First-principles data

With r2SCAN+SOC, we obtain for SnZn₄S₃Se₂ [Imm2] an atomic volume of 23.1 Å³ per atom.
With MACE-MPA-0 (machine-learned potential), we obtain for ScTaCoSi₂ [C2/m] (+1% (010) biaxial strain) an atomic volume of 15.0 Å³ per atom.
Calculations on TiWNbC₃ [P3m1] with MS2 yield an atomic volume of 10.5 Å³ per atom.
With GFN1-xTB (tight binding), we obtain for GaAl₅As₆ [Pmm2] (+2.4% (001) biaxial strain) an atomic volume of 22.4 Å³ per atom.
With DFT (PBEsol), we obtain for Ti₂Co₃Al [P4/mmm] (-1.5% (001) biaxial strain) an atomic volume of 12.1 Å³ per atom.
Calculations on Cs₃SO₄F [P-43m] with DFT (PBEsol) yield an atomic volume of 22.7 Å³ per atom.
Calculations on Hf4Si2CN [P-3m1] with MS1 yield an atomic volume of 14.9 Å³ per atom.
Calculations on TaNb₂Cr₄Mo [Pmmm] with DFT (PBEsol) yield an atomic volume of 14.1 Å³ per atom.
Calculations on La₂Al₂Pb₃Ge [P3m1] (+0.8% uniaxial strain parallel to [11-20]) with PET-OMAD-S (machine-learned potential) yield an atomic volume of 27.7 Å³ per atom.
With SG4, we obtain for Pt8Pb [I4/mmm] an atomic volume of 15.7 Å³ per atom.
Calculations on Hf₄Zr₂FeAs₂ [Amm2] (-2% uniaxial strain parallel to [010]) with r2SCAN meta-GGA yield an atomic volume of 18.7 Å³ per atom.
With r2SCAN+D3(BJ)-ATM, we obtain for alpha-CF4 [C2/c] (at 8 GPa) an atomic volume of 9.2 Å³ per atom. Measurements on CF4 (C2/c) at ambient pressure find a volume of 13.28 Å³/atom (diffraction).